r²SCAN predicts that Sr3Sc2O6 (R-3c) has a volume of 14.2 Å³/atom.
PBEsol predicts that Si: silicon with 4 O added and 1 Si removed, structure 9b5f59 has an energy from the start of -0.75 eV.
r²SCAN hyperfine tensors in a cluster-correlation expansion predicts that NV⁻ in (0, 0, +1)%-strained diamond with a back-site Si impurity and ¹³C and ²⁹Si isotope fractions of 0.53% and 10% respectively has a Ramsey time T2* of 3.32 µs and a Hahn-echo time T2 of 1.84 ms.
r²SCAN+D4 gives the AlGeSe(0001) surface (P-3m1, trigonal) a surface energy of 0.10 J/m2.
r²SCAN predicts that 4H-SiC grown at T = 1525 °C with anion share 1 and doped with Ga to 10^17.4 cm^-3 has a log10 of the holes per cm³ of 16.87 and a supersaturation of -0.962 eV.
HSE06 predicts that TlInCl6 (C2/m) has a calculated band gap of 3.06 eV.
a learned potential, on slabs that it relaxed and DFT didn't gives Cs2PbI2Cl2 (I4/mmm) a mean surface energy of the equilibrium shape, from slabs that a learned potential relaxed and DFT didn't of 0.15 J/m², a share of the equilibrium shape on its main form of face, from slabs that a learned potential relaxed and DFT didn't of 44 %, a flatness of the equilibrium shape, from slabs that a learned potential relaxed and DFT didn't of 1.42, an elongation of the equilibrium shape, from slabs that a learned potential relaxed and DFT didn't of 1 and a sphericity of the equilibrium shape, from slabs that a learned potential relaxed and DFT didn't of 0.83.
r²SCAN+rVV10 gives the (001) surface of RbRh2P2 (I4/mmm) (another cut) a surface energy of 0.75 J/m2.
PET-MAD, on a structure that it relaxed and DFT didn't predicts that the Rh2PdPt(0001) surface (R3m, rhombohedral) has an adsorption energy of O by a learned potential, which relaxed the structure of 1.48 eV, an adsorption energy of OH by a learned potential, which relaxed the structure of 0.51 eV and an adsorption energy of O less that of OH by a learned potential, which relaxed the structure of 0.97 eV.
r²SCAN gives WS2:Nb (20% MoS2, [Nb] = 10^20.6 cm⁻³, growth temperature 1000 °C, anion share 0.8) a log10 of the holes per cm³ of 20.60 and a supersaturation of -0.153 eV.
the study of a defect (r²SCAN, against HSE06's band edges) predicts that a H interstitial defect (H_{i}) in CdPbSb2As4P8 (Pnma, orthorhombic) has a defect's formation energy in mid-gap, under the growth that favours it of 1.44 eV and a formation energy of interstitial H⁺ at the valence-band top of 0.94 eV.
PBE predicts that Ba2Ir (P4_2/mnm, tetragonal) has a largest atomic moment of 0.04 μB, a magnetisation of 0.05 T, a size of the spin polarisation at Fermi level of 21 % and a lead of parallel spins over the best other order of 9 meV per magnetic atom.
r²SCAN+rVV10 predicts that the (10-10) surface of HgAs2O6 (P-31m) has a surface energy of 1.01 J/m2.
a fit to the RPA's screening (on r²SCAN's bands) predicts that MgI2 (P-3m1) has an inverse range of the screening of 1.11 Å⁻¹.
r²SCAN predicts that ThPS (P4/nmm) has a net magnetic moment of 0.00 μB/atom.
r²SCAN+rVV10 gives MgSb2O6 (P42/mnm) a calculated band gap of 2.16 eV. Experimentally, MgSb2O6 (P42/mnm) has a band gap of 4.05 eV (powder, UV-vis diffuse reflectance).